Benchmark for La2Ti2SiO9 (C2/m)

Volume: calculated: HISS 12.3 Å³/atom; hybrid DFT (HSE06) 12.42 Å³/atom; DFT-PBEsol 12.28 Å³/atom; SevenNet-l3i5+D3(BJ) (machine-learned potential) 12.49 Å³/atom; MACE-MPA-0 (machine-learned potential) 12.83 Å³/atom; DFT (r2SCAN) 12.48 Å³/atom; BEEF-vdW 12.94 Å³/atom; r2SCAN+D3(BJ)-ATM 12.39 Å³/atom | lab: 12.42 Å³/atom (diffraction)
Static dielectric constant: calculated: DFT (r2SCAN) 31.9 | lab: 28 (powder, microwave dielectric measurement at 5 GHz)